Computed values

In the lab, AlN (F-43m) shows a highest zone-centre phonon of 646 cm⁻¹ (film, infrared spectroscopic ellipsometry). According to DFT-PBE, AlN in P63/mmc (under uniaxial strain of +0.75% in the [11-20] direction) (remark: without LO-TO splitting) has a highest Γ-point phonon frequency of 773 cm⁻¹.

At the SevenNet-l3i5 (machine-learned potential) level, Cu2Ir2MoW3 in Pm (remark: without LO-TO splitting) shows a highest Γ-point phonon frequency of 211 cm⁻¹.

According to PBE+D3(BJ), Al2SeS in P-6m2 (+2.4% biaxial strain in (0001), no Poisson relaxation) (remark: without LO-TO splitting) has a highest Γ-point phonon frequency of 467 cm⁻¹.

When Cu (Fm-3m) is measured, the shear modulus is 48.3 GPa (293 K, 99.9% purity), the Young's modulus is 117 GPa (bulk material), the C11 is 168.4 GPa (cubic, single crystal, 298 K) and the C12 is 122 GPa (fcc). At the DFT-PBEsol level, fcc Cu shows a DOS within ~0.2 eV of EF of 0.298 states/eV per atom, an average Fermi velocity of 10.93 10⁵ m/s, a Hill shear modulus of 58.20 GPa, a VRH-averaged elastic modulus E of 156.2 GPa, a C11 of 203.8 GPa and a C12 of 144.4 GPa.

According to SevenNet-0+D3(BJ) (machine-learned potential), demicheleite-(Cl) (BiSCl) (+1% biaxial strain in (001), no Poisson relaxation) has a strain energy of 0.956 meV per atom and a mean in-plane stress (negative in compression) of 0.579 GPa.

At the DFT-PBE level, GaInPAs in Pmm2 (remark: without LO-TO splitting) shows a highest Γ-point phonon frequency of 306 cm⁻¹.

At the DFT-HSE06 level, NbLuO4 in P-4m2 shows a calculated bandgap of 3.0 eV.

At the AM05 level, ZnMg3O4 in R3m shows a cell volume per atom of 10 Å3/atom.

According to DFT-PBE, PbCsCl3 in Pm-3m (in the unit cell of CsPbBr3) has a calculated bandgap of 2.5 eV.

According to MS2, ZnCdTe2 in P-4m2 has a hole effective mass (harmonic mean over directions) of 0.203 m₀.

According to DFT-PBE, Au2InSn2Sb in P-4m2 has a ΔHf of -0.1 eV per atom.

According to DFT-PBEsol, YScGaN3 in Cm has a unit-cell edge length a of 14.18 angstrom, a cell parameter along the b axis of 3.225 angstrom, a unit-cell edge length c of 6.407 angstrom, a ρ_calc of 5.738 g cm⁻³, a mean nearest-neighbor separation of 2.149 angstrom and a conventional unit-cell parameter β of 104.0 degrees.

According to MACE-MPA-0 (machine-learned potential), TiBiKO4 in P4/nmm has a cell volume per atom of 14 Å3/atom.

At the rev-vdW-DF2 level, Ti4HfN5 in I4/m (-4.5% biaxial strain in (100), no Poisson relaxation) shows a DOS within ~0.2 eV of EF of 0.397 states/eV per atom.

According to PBE+D3(BJ), Bi3Te2Se in P3m1 has a unit-cell edge length a of 4.355 angstrom, a unit-cell edge length c of 23.42 angstrom, a ρ_calc of 8.297 g cm⁻³, a mean nearest-neighbor separation of 3.049 angstrom, a smallest first-neighbour distance of bismuth of 2.907 angstrom and a longest Bi–X distance (X = first-shell neighbor) of 3.261 angstrom.

At the DFT-PBEsol level, TaInN2O in C2/m (at 12 GPa) (remark: doubtful) shows an electron band mass of 0.37 m₀.

At the DFT-PBE level, MnP-type FeP in Pnma (biaxial ε∥ = -3%, (010) plane) shows a net magnetic moment μ of 0.0 μ_B/atom.

In experiments on unstrained ZrSiS (P4/nmm), the volume is 16.86 Å³/atom (diffraction). At the DFT-PBEsol level, ZrSiS in P4/nmm (under uniaxial strain of +1.6% in the [100] direction) shows a cell volume per atom of 17 Å3/atom.

At the PET-OMat-S (machine-learned potential) level, Ta3SbSe16I2 in F222 shows a bulk modulus K of 15 GPa.

At the PET-MAD-S 1.6 (machine-learned potential) level, AlGaIn4N6 in P3m1 shows a bulk modulus K of 154 GPa.

According to DFT-PBE, AgK5S3 in P-62m has an electron band mass of 0.32 m₀.

According to GLLB-SC, a nanosheet of BiSb3Se6 (remark: doubtful) has a hole effective mass (harmonic mean over directions) of 1.111 m₀.

When unstrained CrSi2 (P6222) is measured, the band gap is 0.3 eV (300 K). At the DFT (LDA) level, CrSi2 in P6422 (-1.5% biaxial strain in the (0001) plane) shows a calculated bandgap of 0.4 eV.

According to DFT-r2SCAN, Bi2Sn2Li3 in C2/m (remark: doubtful: it includes the strain energy of another functional's geometry) has a ΔHf of -0.2 eV per atom.